With G0W0@r2SCAN, we obtain for 2H-molybdenum(IV) selenide (space group P6_3/mmc, no. 194) (start: r²SCAN) a lowest direct QP gap from one-shot GW starting from r2SCAN of 1.74 eV and an energy difference between the lowest direct and fundamental quasiparticle gaps (G₀W₀, r²SCAN starting point) of 0.26 eV. Experimentally, it has a smallest direct gap of 1.54 eV (spectroscopic ellipsometry).
Calculations on CuF6Rb2Rh (space group Fm-3m, no. 225) with r2SCAN+rVV10 yield a Raman shift of the strongest line above 50 cm⁻¹ of 364 cm^-1, an absolute Raman efficiency of the dominant line at wavenumbers greater than 50 cm⁻¹ of 338803 10⁻⁹ per cm and steradian, a total Raman efficiency S_tot for shifts above 50 cm⁻¹ without LO lines of 532001 10⁻⁹ per cm and steradian, an integrated intensity of the strongest Raman peak relative to the total above 50 cm⁻¹ (LO modes excluded) of 64 % and a highest zone-centre vibrational wavenumber excluding the longitudinal-optical (LO) shift of 467 cm^-1.